Computed values

At the PBE level, KRh2S2 in I4/mmm shows an average volume per atom of 20.3 Å^3/atom.

According to r2SCAN, MnMoN2 in P6_3/mmc has a largest atomic magnetic moment of 3.92 μ_B, a magnetisation μ_0M of 0.00 T and an energy advantage of parallel spin alignment over the best alternative arrangement of -166 meV per magnetic atom.

According to r2SCAN, LiAg2PS4 in I-42m has a density ρ of 3.72 g/cc and an E_coh of 3.33 eV per atom.

At the r2SCAN level, BaCuZnP2 in I-4m2 shows a density ρ of 5.40 g/cc, an E_coh of 3.54 eV per atom and a N(E_F) of 0.42 per eV per atom.

At the r2SCAN level, MnMoCl6 in C2 (remark: the magnetic order is undecided) shows a largest atomic magnetic moment of 4.32 μ_B, a magnetisation μ_0M of 0.40 T and an energy advantage of parallel spin alignment over the best alternative arrangement of 1 meV per magnetic atom.

At the r²SCAN+rVV10 level, CsBiO2 in P2_1/c shows a density ρ of 6.85 g/cc, a ΔE vs. competing phases of 37 meV per atom and an E_coh of 3.73 eV per atom.

At the r2SCAN level, Hf4Os6IrGe6 in Im-3m shows a formation energy of -0.52 eV per atom.

At the r²SCAN+U level, SrCo2TeO6 in P-31c shows a largest atomic magnetic moment of 2.58 μ_B, a magnetisation μ_0M of 0.00 T and an energy advantage of parallel spin alignment over the best alternative arrangement of -2 meV per magnetic atom.

According to r²SCAN+rVV10, Fr4IBr3 in Im-3m has a formation energy of -1.92 eV per atom.

At the r2SCAN level, NbCo2Be in Fm-3m shows a density ρ of 7.67 g/cc, an E_coh of 5.10 eV per atom and a N(E_F) of 0.266 per eV per atom.

At the r²SCAN+U level, Sr2CoTiO6 in Fm-3m (remark: the magnetic order is undecided) shows a largest atomic magnetic moment of 0.89 μ_B, a magnetisation μ_0M of 0.10 T and an energy advantage of parallel spin alignment over the best alternative arrangement of 1 meV per magnetic atom.

At the r2SCAN level, KCuFeSe2 in P2_1/c shows a formation energy of -0.71 eV per atom.

According to the Bethe-Salpeter equation (on r²SCAN's bands, from HSE06's gap), Sr2GaTaO6 in R-3 (gap: HSE06) has an optical gap (first bright exciton, based on the HSE06 fundamental gap) of 5.28 eV.

According to r²SCAN+rVV10, K2Na2SiSe4 in Ccc2 has an average volume per atom of 28.5 Å^3/atom.

According to PBE, NdAl3(BO3)4 in R32 has a formation energy of -2.79 eV per atom.

According to HSEsol, CdGaAlS4 in I-4 has a net magnetization of 0.00 Bohr magnetons per atom.

At the r2SCAN level, Ba2B3O4F5 in P2_1 shows an ion-clamped dielectric constant (r²SCAN) of 2.57.

At the PBE level, BeSO4 in Cc shows a density ρ of 2.31 g/cc and an E_coh of 5.02 eV per atom. Measurements on BeSO4 (tetragonal, I-4) find a density of 2.443 g/cm³.

According to r2SCAN, chalcopyrite BeGeP2 has a density ρ of 3.41 g/cc and an E_coh of 3.95 eV per atom.

At the r²SCAN+U level, MgVMoO4 in C2221 shows a net magnetization of 0.00 Bohr magnetons per atom.

At the r2SCAN level, BeWN2 in R3m shows a rigidity modulus of 196 GPa and a Young's modulus (Y) of 485 GPa.

At the r²SCAN+rVV10 level, Cd(OH)2 in P-3m1 shows a formation energy of -1.19 eV per atom. As measured, it has a formation enthalpy of -561 kJ/mol (hexagonal, 298 K).

According to r²SCAN+U+rVV10, TiVCl4 in P2/m has an average volume per atom of 22.2 Å^3/atom.

At the r2SCAN level, Li2SnN2 in P-3m1 shows an ion-clamped dielectric constant (r²SCAN) of 5.72.

At the G0W0 from r²SCAN (with r²SCAN's spin-orbit coupling added) level, NaLuO2 in C2/c shows a smallest direct bandgap in single-shot GW (G₀W₀) with spin–orbit effects of 6.27 eV and a calculated minimum direct gap minus fundamental gap from G0W0 with spin-orbit coupling of 0.00 eV.

At the r²SCAN+rVV10 level, RbNaTiO3 in Cmcm shows a density ρ of 3.86 g/cc, a ΔE vs. competing phases of -20 meV per atom and an E_coh of 5.28 eV per atom.

At the HSE06 level, Cu3PO4 in R3c shows a calculated direct gap E_g^dir of 2.65 eV.

At the r²SCAN+D4 level, (C4H8S2)(Br2) in C2/m shows a density ρ of 2.11 g/cc and a ΔE vs. competing phases of 77 meV per atom.

At the PBE level, Li6TeO6 in R-3 shows an average volume per atom of 10.2 Å^3/atom. Experiment gives Li6TeO6 (R-3) a volume of 9.69 Å³/atom (diffraction).

At the DD-RSH-CAM with spin-orbit coupling level, KAgH2 in I4/mcm shows a calculated energy gap of 1.89 eV.

At the r2SCAN level, LiFe4S5 in P2/c shows a density ρ of 3.26 g/cc and an E_coh of 4.18 eV per atom.

According to r2SCAN, V3Sn in Cmcm (no spin) has a density ρ of 7.36 g/cc, an E_coh of 4.39 eV per atom and a N(E_F) of 0.813 per eV per atom.